Calculated properties

We ran DFT-LDA on zinc-blende AlN (same cell size and shape as GaN) and found that its calculated direct band gap is 3.184 eV. Experimentally, AlN (F-43m) has a smallest direct gap of 5.93 eV (film, spectroscopic ellipsometry).
We ran HSE06@PBE on HfAl2SrO6 (space group I-42m, No. 121) (same cell size and shape as BaAl2HfO6) and found that its calculated direct band gap is 5.049 eV.